{"formula": "Ba2CaWO6", "sg": "C2/m, monoclinic", "case": "uniaxial ε_[001] = +2%, ε⊥ = 0", "xc": "GGA-PBEsol", "calculated E_gap [eV]": 2.9, "experiment": "unstrained Ba2CaWO6 (I4/m): optical gap = 3.6 eV (at room temperature, from the onset of optical absorption)"}
{"formula": "SrB2SiO6", "sg": "R-3, rhombohedral", "case": "in the unit cell of CaB2SiO6", "xc": "DD-PBE0", "calculated E_gap [eV]": 9.4}